DFT results

We ran DFT-PBEsol on Li5Sn2 [R-3m] and found that its E_form is -0.43 eV atom⁻¹. Experimentally, Li5Sn2 (R-3m) has a formation enthalpy of -282 kJ/mol, or -0.417 eV/atom (δ). We ran SCAN on the (0001) surface of SnO2 [P3221] (8.5 Å film) and found that its valence band maximum below the vacuum level is 7.90 eV. Experiment gives SnO2 (P42/mnm) an ionisation energy of 8.6 eV. We ran DFT-PBE on a Zr-for-Fe substitution in a sheet of FeCl3 (1 in 8) and found that its work function φ is 6.46 eV. We ran PBE0@PBE on the (11-20) surface of trigonal Ag2BaS2 [No. 164] (4.3 Å film) and found that its theoretical electronic band gap is 3.04 eV. When the (110) surface of IrCoAl2 [Fm-3m] (12.4 Å film) is calculated with DFT-r2SCAN, the density of states within about 0.2 eV of the Fermi energy is 0.374 states/eV per atom. We ran DFT (LDA) on cubic PbFeRu2 [No. 225] and found that its average Fermi velocity is 2.876 10⁵ m/s and its largest single-site spin moment (m_max) is 2.992 μ_B. We ran DFT-PBEsol on Zr3Si3N8 [Pm] (remark: doubtful) and found that its me* is 0.89 m₀. We ran DFT-PBE on Al substituting for Ga in In3GaO6 [R3] (1 in 4) and found that its a is 5.439 Å, its c is 14.40 Å, its average bond length at the dopant site (6 nearest neighbors) is 1.983 Å and its change in average atomic volume is -0.872 %. We ran DFT-PBE on a vanadium-for-Mo substitution in C15 Mo2Zr (1 in 16) (remark: doubtful: it includes the strain energy of another functional's geometry) and found that its ΔE_sub is -0.04 eV. We ran MACE-MPA-0 (machine-learned potential) on FeCoSi4 [R-3m] and found that its GH is 40.89 GPa, its isotropic Young's modulus in the Voigt–Reuss–Hill (VRH) scheme is 113.2 GPa, its C11 is 242.4 GPa, its C12 is 129.9 GPa, its C13 is 113.2 GPa and its C33 is 268.7 GPa. We ran DFT-HSE06 on the (11-20) surface of rhombohedral PbMgO3 [No. 161] (10.8 Å film) and found that its valence band maximum below the vacuum level is 7.97 eV. We ran DFT-PBEsol on the (10-10) surface of trigonal MoTaN2 [No. 164] (7.5 Å film) and found that its E_surf is 2.37 J/m^2. We ran DFT-PBE on a neutral Ge monovacancy (next to 1 Ge and 3 Sn) in trigonal Sn2SiGe3 [No. 156] (24-atom cell) (remark: doubtful) and found that its density of states within about 0.4 eV of the Fermi energy is 0.272 states/eV per atom. When rhombohedral MnCrTe2 [No. 160] is calculated with DFT (LDA), the net magnetic moment μ is 2.22 μB/atom. We ran DFT-PBEsol on the (11-20) surface of hexagonal Sb2InP3 [No. 187] (4.6 Å film) and found that its E_surf is 0.39 J/m^2. We ran DFT (LDA) on rhombohedral GaAlLu2O6 [No. 146] and found that its hole effective mass (harmonic mean over directions) is 2.453 m₀. When Li substituting for Mg in MgCdZnO3 [P3m1] (1 in 4) is calculated with DFT-PBE, the a is 3.360 Å, the c is 8.413 Å, the average bond length at the dopant site (4 nearest neighbors) is 2.055 Å and the change in average atomic volume is -0.390 %. When a Ti-for-Al substitution in hexagonal InAlO3 [No. 194] (1 in 8) is calculated with DFT-HSE06, the theoretical widest band gap in the vicinity of the Fermi level is 3.822 eV and the theoretical highest occupied to lowest unoccupied eigenvalue gap is 0.000 eV. We ran PBE+D3(BJ) on rhombohedral GaInTe2 [No. 166] and found that its density of states within about 0.4 eV of the Fermi energy is 0.402 states/eV per atom. When trigonal Hg8S3Se3Te2 [No. 156] is calculated with DFT (LDA), the a is 4.279 Å and the c is 28.13 Å. When Fe substituting for Co in CoF2 [P42/mnm] (under -1.6% of biaxial strain in the (001) plane, 1 in 8) is calculated with DFT-PBEsol, the theoretical highest occupied to lowest unoccupied eigenvalue gap is 0.000 eV. We ran rVV10 on orthorhombic C [No. 69] and found that its a is 2.471 Å, its b-axis length is 4.277 Å, its c is 6.814 Å, its density is 2.216 g/cm³, its nearest-neighbor distance averaged over all atoms is 1.425 Å and its mean layer spacing is 3.407 Å. As measured, C (Fmmm) has a = 2.456, b = 4.254, c = 6.696 Å (diffraction, on the paper's own axes). As measured, C (phase not stated) has a density of 2.26 g/cm³ (293 K). We ran DFT-PBEsol on rhombohedral Ga3InCdMgO8 [No. 160] and found that its a is 6.057 Å and its c is 15.31 Å. When rhombohedral Mg2CaP2O8 [No. 160] is calculated with DFT-PBE, the atomic volume is 10.8 Å3/atom. When the (001) surface of tetragonal SnAuCu [No. 139] (6.5 Å film) is calculated with DFT-PBE, the E_surf is 0.56 J/m^2. We ran r²SCAN+D3(BJ) on neutral B in an interstitial position in trigonal Nb2SSe3 [No. 156] (24-atom cell) and found that its maximum host-atom displacement Δr_max is 0.159 Å. We ran PBE0 on geikielite (MgTiO3) [R-3] and found that its theoretical electronic band gap is 6.01 eV. In the lab, MgTiO3 (R-3) shows a band gap of 3.7 eV (298 K). We ran DFT-PBEsol on a (10-10) surface slab of SnKAs (about 7 Å thick, with Bi for the outermost As) (remark: doubtful) and found that its density of states within about 0.2 eV of the Fermi energy is 0.515 states/eV per atom. When a Sb-for-Cd substitution in rhombohedral CdCl2 [No. 166] (25% Sb) is calculated with r²SCAN+D3(BJ), the net spin magnetization integrated over the cell is 1 μ_B and the largest single-site spin moment (m_max) is 0.363 μ_B. We ran HSEsol on the (11-20) surface of CdS [P63/mmc] (7.6 Å film) and found that its valence band maximum below the vacuum level is 6.92 eV. Measurements on CdS (phase not stated) find an ionisation energy of 7.26 eV (photothreshold). We ran DFT-r2SCAN on the (10-10) surface of H4NF [P63mc] (3.8 Å film) and found that its valence band maximum below the vacuum level is 6.97 eV. We ran DFT (LDA) on a two-dimensional structure of monoclinic InSe [No. 12] (2 layers) and found that its energy of cleavage is 0.36 J/m^2.